DFT results

Q: What does r2SCAN+rVV10 give for monoclinic ordered ZrSnS₀.₅Se₃.₅ (Cm)?
A: The calculated E_g is 0.0 eV.

Task: estimate the HSE06@PBE result for a (101̄0)-oriented hexagonal NaBaP surface (P6̄2m) (20.4 Å thick layer).
Answer: calculated E_g 1.2 eV

Q: What does revPBE+D3(BJ) give for the (11-20) surface of AuAlTe2 (R3m) (6.7 Å film)?
A: The calculated E_g is 0.0 eV.

Task: estimate the HSE06@PBE result for an isolated sheet of hexagonal ordered GaSe₀.₅S₀.₅ (P6₃mc) (number of layers: 3).
Answer: calculated E_g 2.1 eV

Q: What does PBE give for a (111)-oriented cubic NiSi₂ surface (Fm3̄m) (12.4 Å thick layer)?
A: The calculated E_g is 0.0 eV.

Q: What does LDA give for a (101̄0)-oriented 2H-Si surface (13.3-Å-thick slab passivated with hydrogen)?
A: The calculated E_g is 0.7 eV.
In experiments on bulk Si (4-layer polytype, P63/mmc), the band gap is 1.2 eV (optical transmission).

Q: What does PW91 give for a (100) film of Al2Cu (about 9 Å thick, with Ir for the outermost Al)?
A: The calculated E_g is 0.0 eV.

Task: estimate the PBEsol0 result for Mn2NbVO7 (Cm).
Answer: calculated E_g 2.5 eV

Q: What does PBEsol give for Ta2TiVB4 (P2/m)?
A: The calculated E_g is 0.0 eV.

Q: What does PBE give for a slab model of the (110) surface of ZrS (around 8 angstroms thick, outermost sulfur swapped out for phosphorus)?
A: The calculated E_g is 0.0 eV.

Q: What does PBEsol give for orthorhombic YAl₂N₃ (Cmc2₁)?
A: The calculated E_g is 2.2 eV.

Q: What does GW (G0W0@PBE) give for tetragonal ordered SrZr₀.₅Ti₀.₅O₃ (I4/m)?
A: The calculated E_g is 4.3 eV.

Q: What does HSE06 give for a (001)-oriented monoclinic SnGe₂O₆ surface (C2/c) (8.0 Å thick layer)?
A: The calculated E_g is 2.6 eV.

Q: What does LDA give for an isolated sheet of r-BN (R3m) (layer number N = 1)?
A: The calculated E_g is 4.6 eV.
Experiment gives BN (R3m) an optical gap of 6.15 eV (film, 1 layer, 4 K, deep-UV reflectance contrast).

Task: estimate the AM05 result for Nb8CN7 (P-3m1).
Answer: calculated E_g 0.0 eV

Q: What does HSE03 give for monoclinic ScAl₂GaO₆ (Cm)?
A: The calculated E_g is 5.4 eV.

Q: What does PBE give for a (112̄0)-oriented hexagonal W₂MoN₃ surface (P6̄m2) (5.7 Å thick layer)?
A: The calculated E_g is 0.0 eV.

Q: What does HSE06@PBE give for rhombohedral ordered In₀.₅Ga₀.₅Se₀.₅Te₀.₅ (R3m)?
A: The calculated E_g is 1.1 eV.

Q: What does PBE0@PBE give for Hf2ZrSe6 (C2/m)?
A: The calculated E_g is 1.6 eV.

Q: What does HSE06@PBE give for a (010)-oriented monoclinic RbInBr₄ surface (P2₁/c) (10.8 Å thick layer)?
A: The calculated E_g is 3.5 eV.

Q: What does HSE06@PBE give for a (100)-oriented monoclinic Li₂HfO₃ surface (C2/m) (18.7 Å thick layer)?
A: The calculated E_g is 6.0 eV.

Task: estimate the LDA result for ZnO (F-43m).
Answer: calculated E_g 0.6 eV
Measurements on ZnO (F-43m) find a band gap of 3.27 eV (zinc blende).

Q: What does revTPSS give for orthorhombic GeSc₂Se₂Te₂ (Imm2)?
A: The calculated E_g is 0.3 eV.

Task: estimate the HSE06 result for an isolated sheet of rhombohedral CrSiTe₃ (R3̄) (layer number N = 1) (remark: doubtful: the step to a band edge, which was taken from another method's bands, may not hold here).
Answer: calculated E_g 1.1 eV
In experiments on bulk CrSiTe3 (layered rhombohedral R-3), the band gap is 0.4 eV (single crystal, 300 K, UV-visible absorption).

Q: What does PBE give for tetragonal ScCdGaC₂ (P4̄m2)?
A: The calculated E_g is 0.3 eV.

Q: What does PBEsol give for a (112̄0)-oriented rhombohedral CaPbTe₂ surface (R3̄m) (6.8 Å thick layer)?
A: The calculated E_g is 0.4 eV.

Task: estimate the PBEsol result for the (11-20) surface of HgGeSb2 (R3m) (6.7 Å film).
Answer: calculated E_g 0.0 eV

Task: estimate the PBE0@PBE result for rhombohedral Sb₂STe₂ (R3m).
Answer: calculated E_g 1.1 eV

Q: What does HSE03 give for triclinic ScGa₂Al₃N₆ (P1)?
A: The calculated E_g is 4.1 eV.

Task: estimate the PBEsol result for trigonal TaZrN (P31m).
Answer: calculated E_g 0.0 eV

Task: estimate the vdW-DF-cx result for tetragonal ThSiO₄ (I4₁/amd).
Answer: calculated E_g 5.0 eV

Q: What does PBE0@PBE give for a (112̄0)-oriented rhombohedral ordered AlAs₀.₅Sb₀.₅ surface (R3m) (8.5 Å thick layer)?
A: The calculated E_g is 2.1 eV.